{"formula": "Cr3Si-type Nb3Sb", "experiment": "Debye temperature = 345 K (by calorimetry)", "xc": "r2SCAN", "Voigt-Reuss-Hill Poisson ratio ν_VRH": 0.293, "longitudinal sound speed in the polycrystalline material [km s⁻¹]": 5.729, "transverse acoustic velocity v_T in polycrystalline form [km s⁻¹]": 3.102, "Debye temperature from elastic constants [K]": 390.3}
{"formula": "Mg2ZrO4", "sg": "I-42d, No. 122", "xc": "PBEsol", "remark": "doubtful", "Voigt-Reuss-Hill Poisson ratio ν_VRH": 0.333, "longitudinal sound speed in the polycrystalline material [km s⁻¹]": 5.524}
{"formula": "YTaMo4", "sg": "F-43m, No. 216", "xc": "MACE-MPA-0 (machine-learned potential)", "Voigt-Reuss-Hill Poisson ratio ν_VRH": 0.364, "longitudinal sound speed in the polycrystalline material [km s⁻¹]": 4.908, "transverse acoustic velocity v_T in polycrystalline form [km s⁻¹]": 2.267, "Debye temperature from elastic constants [K]": 288.7}
{"formula": "body-centered cubic lithium metal", "experiment": "Poisson's ratio = 0.359 (bcc)", "xc": "PBE+D3(BJ)", "Voigt-Reuss-Hill Poisson ratio ν_VRH": 0.372}